1. Ag6AlBi (space group Pmm2): revPBE calculated band gap 0.0 eV
2. ordered Ge0.5Si0.5O2 (space group Cmmm), uniaxial strain ∥ [100]: +1%: HSE06@PBE calculated band gap 5.0 eV
3. PdTl2Si2 (space group P-3m1): revPBE calculated band gap 0.0 eV
4. magnesium aluminate (space group R3m), under biaxial strain of -1.5% in the (0001) plane: HSE06@PBE calculated band gap 6.3 eV
5. Sb8Te3Se9 (space group Pm): hybrid DFT (HSE06) calculated band gap 0.9 eV
6. tantalum dioxyfluoride (space group P4/mmm): GW (G0W0 from PBE) calculated band gap 2.9 eV [observed: TaO2F (perovskite-type with empty A site, Pm-3m): band gap 4.1 eV (powder, diffuse reflectance)]
7. NbTiSi4 (space group C2/m), +1.5% biaxial strain in the (001) plane, other dimensions held: DFT-LDA calculated band gap 0.0 eV
8. ScCuFe2S4 (space group P4/mmm), lattice parameters set to ScCuMn2S4 values: DFT (PBEsol) calculated band gap 0.0 eV